Calculated properties

| Compound | Space group | Case | Method | Remark | Result | experimental value |
|---|---|---|---|---|---|---|
| rammelsbergite (NiAs2) | Pnnm | (100) surface, 4.7 Å film | PBE | - | electron work function 4.74 eV | - |
| La₂GeBr₂ | #166 | nanosheet, 1 monolayer | PET-OMAD-S+D3(BJ) (machine-learned potential) | - | cleavage energy Ecl 0.38 J/m2 | - |
| LuYPCl | #160 | - | PET-OMAD-S (machine-learned potential) | doubtful: it relaxed to a cell whose proportions differ from the given one's by over 8% | incompressibility 47 GPa | - |
| C40 TaSi₂(0001) slab | #180 | 8.8 Å thick layer | PBE | - | surface energy σ 2.35 J/m2 | - |
| Cd₄S₃Se | #156 | Cd-site Au (site 4 of 4), dopant: Au, 25% | PBEsol | doubtful | total magnetization of the cell 0.051 μB; maximum spin magnetic moment on a single atom 0.018 μB | - |
| α-Mg(101̄0) slab | - | 22.0 Å thick layer | PBEsol | - | average nearest-neighbor distance ⟨dNN⟩ 3.130 angstrom; film thickness (nucleus to nucleus) 19.86 angstrom; shortest interatomic distance 3.113 angstrom | - |
| pyrite-type RuTe₂(001) slab | - | 12.8 Å thick layer | r2SCAN | - | average nearest-neighbor distance ⟨dNN⟩ 2.601 angstrom; film thickness (nucleus to nucleus) 11.23 angstrom; shortest interatomic distance 2.522 angstrom | - |
| SiHfO₄(100) slab | #125 | 10.1 Å thick layer | HSE06@PBE | - | ionisation energy 8.81 eV | - |
| Sn₂GeSeTe₂(112̄0) slab | #156 | 8.7 Å thick layer | HSE06@PBE | - | ionisation energy 4.93 eV | - |
| ZrSi2 | Cmcm | - | LDA | - | density of electronic states g(E) within roughly 0.4 eV on either side of the Fermi level 0.253 states/eV per atom | - |
| chalcopyrite-type ZnSnP₂(110) slab | - | 8.0 Å thick layer | PBEsol | - | electron affinity χ 4.55 eV | ZnSnP2 (chalcopyrite, I-42d): electron affinity = 4.25 eV |
| CrOCl | - | nanosheet | r2SCAN | - | electron affinity χ 4.94 eV | - |
| Ta₅NbN₃ | #8 | N-site S (site 2 of 2), 1-in-9 replacement | PBE | - | unit-cell parameter a 5.370 angstrom; lattice parameter b 9.353 angstrom; lattice parameter c 5.005 angstrom; mean distance between the dopant and its 6 nearest neighbours 2.323 angstrom; relative change in volume per atom 3.488 % | - |
| Na2InPb | P63/mmc | - | PBE | - | unit-cell parameter a 5.373 angstrom; lattice parameter c 10.09 angstrom; ρ 4.847 g cm⁻³; average nearest-neighbor distance ⟨dNN⟩ 3.215 angstrom; In–neighbour distance averaged over the 3 closest atoms 3.102 angstrom | - |
| SnF₂ | #92 | - | PBE | - | unit-cell parameter a 5.287 angstrom; lattice parameter c 8.584 angstrom; ρ 4.338 g cm⁻³; average nearest-neighbor distance ⟨dNN⟩ 2.120 angstrom; Sn–neighbour distance averaged over the 4 closest atoms 2.243 angstrom | SnF2 (monoclinic, C2/c): density = 4.85 g/cm³ |
| Ti5RuAl10 | P4mm | Hf substituting for Ti (site 3 of 5), 20% Hf | r2SCAN | - | unit-cell parameter a 3.929 angstrom; lattice parameter c 16.34 angstrom; mean distance between the dopant and its 12 nearest neighbours 2.868 angstrom; relative change in volume per atom 2.088 % | - |
| PtPd5Si3 | Amm2 | neutral Pd-on-Si antisite (next to 8 Pd and 1 Pt), 36-atom cell, from the pure elements | PBEsol | - | E_f 2.92 eV | - |
| MnS | R-3m | Fe substituting for Mn, 1 in 14 | PBE+rVV10L+U | - | total magnetization of the cell 1 μB; maximum spin magnetic moment on a single atom 4.522 μB | - |
| hexagonal MnCoGe(112̄0) slab | - | 8.2 Å thick layer | optB86b-vdW | - | magnetic moment per atom 1.22 μ_B/atom | - |
| α-quartz SiO2 | P3221 | (0001) surface, 5.5 Å film | LAK | - | computed bandgap energy 4.25 eV | bulk SiO2 (quartz, P3121): band gap = 9.0 eV (approximate) |
| BaCaSi₄ | #20 | - | PBE+D3(BJ) | - | density of electronic states g(E) within roughly 0.4 eV on either side of the Fermi level 0.224 states/eV per atom | - |
| RuCoNi₂Si₈ | #166 | - | PBEsol | - | density of electronic states g(E) within roughly 0.4 eV on either side of the Fermi level 0.280 states/eV per atom | - |
| TiSi | Cmmm | (010) surface, 10.3 Å film | PBEsol | - | density of electronic states g(E) within roughly 0.2 eV on either side of the Fermi level 0.722 states/eV per atom | - |
| Mg₂TeS | #115 | neutral F interstitial, 32-atom supercell, referenced to the pure elements | PBE | - | E_f -3.47 eV | - |
| Ge2Sc2Te5 | P-3m1 | - | rVV10 | - | volume per atom 29.8 A^3/atom | - |
| W₂Mo₂S₇Se | #156 | neutral S vacancy (site 2 of 7), 36-atom supercell, referenced to the pure elements | rev-vdW-DF2 | - | E_f 3.23 eV | - |
| SnGeBi₄Te₈ | #12 | - | HSE06@PBE | - | computed smallest valence-to-conduction band gap at the same k-point 0.686 eV | - |
| Au | - | (111)-cut slab, thickness ~12 Å, Cu replacing the outermost Au atoms | PBEsol | - | density of electronic states g(E) within roughly 0.2 eV on either side of the Fermi level 0.309 states/eV per atom | - |
| GeSiC2 | R3m | In substituting for Si, 1 in 7 | PBE | - | unit-cell parameter a 3.196 angstrom; lattice parameter c 16.50 angstrom; mean distance between the dopant and its 3 nearest neighbours 2.208 angstrom; relative change in volume per atom 3.030 % | - |
| Cs₂TiPCl | #187 | - | PBEsol | - | magnetic moment per atom 0.38 μ_B/atom | - |
| WMoSe₄ | #51 | nanosheet, N = 2 layers | HSE06@PBE | - | computed bandgap energy 1.63 eV | Mo0.5W0.5Se2 (monolayer, P63/mmc): optical gap = 1.63 eV (monolayer, 12 K, photoluminescence) |
| Ge₇C | #156 | neutral interstitial C, 32-atom simulation cell, C-rich chemical potentials | rev-vdW-DF2 | doubtful: it includes the strain energy of another functional's geometry | E_f 1.37 eV | - |